Within DFT-PBE, trigonal MoNiP₂ in P-3m1, trigonal is found to have a DOS within ~0.2 eV of E_F of 0.271 states/eV per atom.
Within DFT-PBE, Ti4Pt3NiSi8 in Pm (+2% uniaxial strain along [001], other dimensions held) is found to have a DOS within ~0.4 eV of E_F of 0.597 states/eV per atom, an E(ε) − E(0) of 3.713 meV/atom and an axial stress under uniaxial loading (tensile positive) of 3.650 GPa.
Within DFT-PBE, a sheet of TiS2 is found to have a wavenumber of the lowest-lying optical phonon at the Brillouin zone centre (negative if imaginary) of 124.0 cm^-1.
rock-salt boron nitride was studied in rVV10, where its Voigt–Reuss–Hill shear modulus equals 276.8 GPa, its Young's modulus (Voigt–Reuss–Hill average) equals 658.7 GPa, its structural energy difference relative to the P-6m2 form equals 1947 meV/atom and its Poisson's ratio ν_H in the Hill approximation equals 0.190. In the lab, BN (cubic, F-43m) shows a shear modulus of 409 GPa (isotropic average) and a Poisson's ratio of 0.12. In the lab, BN (phase not stated) shows a Young's modulus of 33.8 GPa (ceramic, 298 K, perpendicular to grain).
hexagonal Mn₃Ru₃AsP₂ in P-6, hexagonal (cell parameters taken from Mn₃Ni₃AsP₂) was studied in DFT-PBEsol, where its magnetic moment per atom equals 0.81 μ_B/atom.
Ga2AlP2Sb in P3m1 was studied in PET-MAD-S 1.6 (machine-learned potential), where its ΔH_f equals -0.43 eV per atom.
tetragonal CsGaRe₂O₆ in P4/mmm, tetragonal ((001) in-plane biaxial strain of -2%) was studied in PET-OMat-S (machine-learned potential), where its E(ε) − E(0) equals 13.96 meV/atom and its direction-averaged in-plane stress σ_ip (positive for tension) equals -8.335 GPa.
Within GFN1-xTB (tight binding), tetragonal Pt₇Rh in P4/mmm, tetragonal is found to have a Voigt–Reuss–Hill shear modulus of 24.89 GPa, a Young's modulus (Voigt–Reuss–Hill average) of 71.31 GPa and a Poisson's ratio ν_H in the Hill approximation of 0.432.
Within PET-OMAD-S (machine-learned potential), trigonal ordered Mo₀.₅W₀.₅N in P3m1, trigonal ((10-10) in-plane biaxial strain of -0.5%) is found to have an atomic volume of 9.8 Å3/atom.
hexagonal tungsten carbide in P-6m2, hexagonal ((0001) in-plane biaxial strain of -3%) was studied in PET-OMat-S (machine-learned potential) (remark: without LO-TO splitting), where its maximum zone-center phonon frequency (no LO-TO splitting) equals 643 cm^-1.
tetragonal MgZn₅O₆ in P-4m2, tetragonal was studied in rigid-ion Morse (force field), where its atomic volume equals 11.7 Å3/atom.
tetragonal Sb₂CoNiO₆ in P4mm, tetragonal was studied in SevenNet-0 (machine-learned potential), where its atomic volume equals 12.4 Å3/atom.
tetragonal ZrAg in P4/mmm, tetragonal was studied in PET-MAD-S 1.6 (machine-learned potential), where its ΔH_f equals -0.01 eV per atom.
Within rev-vdW-DF2, hexagonal actinium chloride in P6₃/m, hexagonal (remark: doubtful) is found to have a harmonic mean of the directional hole effective masses of 1.747 m_0.
Within DFT-PBEsol, cubic silicon nitride (4 GPa) is found to have a ΔH relative to I-43d of -39.68 meV/atom.
tetragonal FeCoNi in I4mm, tetragonal ((100) plane strained biaxially by +2%, remaining dimensions unchanged) was studied in DFT-PBE (remark: doubtful), where its E(ε) − E(0) equals 10.24 meV/atom.
Within GLLB-SC, SnGeSeTe in Pm (+5.4% shear strain between [100] and [010]) is found to have a harmonic mean of the directional hole effective masses of 0.496 m_0.
Within rev-vdW-DF2, α-germanium selenide (remark: doubtful) is found to have a calculated electronic band gap of 0.75 eV. When it is measured, the band gap is 1.08 eV (powder, optical reflectance).
Within PET-MAD-S 1.6 (machine-learned potential), orthorhombic YAl₃Sb₄ in Pmm2, orthorhombic is found to have an atomic volume of 30.3 Å3/atom.
Within PET-OMAD-S (machine-learned potential), monoclinic ordered Sc₀.₆Al₀.₄N in C2/m, monoclinic ((100) in-plane biaxial strain of +1.5%) is found to have an E(ε) − E(0) of 6.464 meV/atom and a direction-averaged in-plane stress σ_ip (positive for tension) of 6.681 GPa.
hexagonal thallium bismuth sulfide in P-6m2, hexagonal was studied in DFT-r2SCAN, where its DOS within ~0.2 eV of E_F equals 0.232 states/eV per atom and its Fermi velocity averaged over the Fermi surface equals 3.386 10⁵ m/s.
Within CHGNet 0.3.0 (machine-learned potential), tetragonal CoPtAl₂ in P4/mmm, tetragonal ((001) in-plane biaxial strain of -1%) is found to have an atomic volume of 13.1 Å3/atom.
monoclinic HfTa₂C₃ in P2₁/m, monoclinic was studied in DFT-PBE (remark: doubtful: it includes the strain energy of another functional's geometry), where its energy difference ΔE with respect to the P2/m ordered configuration equals -10.11 meV/atom.
rhombohedral scandium(III) selenide in R-3m, rhombohedral was studied in DFT (LDA), where its elastic tensor component C13 equals 13.73 GPa, its elastic tensor component C33 equals 50.23 GPa, its elastic tensor component C44 equals 11.51 GPa and its Poisson's ratio ν_H in the Hill approximation equals 0.251.